According to PET-OMAD-S (machine-learned potential), half-Heusler TiPtGe (F-43m) (+0.8% uniaxial strain along [001]) (remark: without LO-TO splitting) has a highest Γ-point phonon frequency of 244 cm^-1.

At the BLYP level, MoSeTe (Imm2) (Imm2 order with 55% unlike pairs) (remark: doubtful: it includes the strain energy of another functional's geometry) shows an E_f of -0.36 eV per atom.

At the DFT-PBEsol level, Na2ZnBr4 (Pnma) shows a mean atomic volume of 29.4 Å³/atom. As measured, Na2ZnBr4 (Pnma) has a volume of 29.81 Å³/atom (diffraction).

At the DFT (LDA) level, Li2Be2GeS (P4mm) shows a mean atomic volume of 13.2 Å³/atom.

At the PBE0@PBE level, CaMg2Sb2 (P-3m1) (+1.2% biaxial strain in the (10-10) plane) shows a computed minimum vertical band gap of 2.674 eV.

At the DFT-PBE level, Ba3Nb2SnO9 (Cmmm) shows a D_calc of 6.701 g/cm³, a ⟨dNN⟩ of 2.236 Å, an a-axis lattice constant of 5.866 Å, a unit-cell parameter b of 17.58 Å, a c of 4.135 Å and an average distance from the Nb site to its 6 nearest neighbors of 2.065 Å.

According to PET-OMat-S (machine-learned potential), Al3In (I4/mmm) (-2% biaxial strain in the (001) plane) has a wavenumber of the lowest-lying optical phonon at the Brillouin zone centre (negative if imaginary) of 112.1 cm^-1.

At the DFT-PBE level, Cu6MnO8 (R-3m) (remark: doubtful) shows an E_f of -0.69 eV per atom.

According to DFT-PBEsol, W3Ag (Cmmm) has an a-axis lattice constant of 3.185 Å, a unit-cell parameter b of 4.387 Å, a c of 9.116 Å, a D_calc of 17.20 g/cm³, a ⟨dNN⟩ of 2.710 Å and a shortest W–X distance (X in the first shell) of 2.710 Å.

At the DFT-r2SCAN level, hexagonal HfB2 shows a mean atomic volume of 9.9 Å³/atom. Measurements on it find a volume of 9.90 Å³/atom (diffraction).

At the DFT-r2SCAN level, BaIrAgIn2 (I4mm) (ε_[110] = -1%, uniaxial) shows a density of states N(E) averaged over approximately EF ± 0.2 eV of 0.565 states/eV per atom, a strain energy of 0.351 meV per atom and a uniaxial stress σ (positive in tension) of -0.383 GPa.

At the PBE+U level, MgFeF5 (C2/c) shows an a-axis lattice constant of 8.568 Å, a unit-cell parameter b of 6.181 Å, a c of 7.540 Å and a β (conventional cell) of 116.7 degrees.

According to r2SCAN+rVV10, MgSnSe2 (P4/nmm) has a directional harmonic mean hole mass ⟨1/mh*⟩⁻¹ of 0.858 m0.

At the SevenNet-0 (machine-learned potential) level, Li2NbSe2 (P-4m2) (on the lattice of Li2CrSe2) shows a wavenumber of the lowest-lying optical phonon at the Brillouin zone centre (negative if imaginary) of 56.33 cm^-1.

According to PET-OMat-S (machine-learned potential), HgZnSTe (P3m1) has an E_f of -0.32 eV per atom.

At the DFT-PBEsol level, a sheet of MoSe2 shows a mean 2D Young's modulus of 115.1 N/m.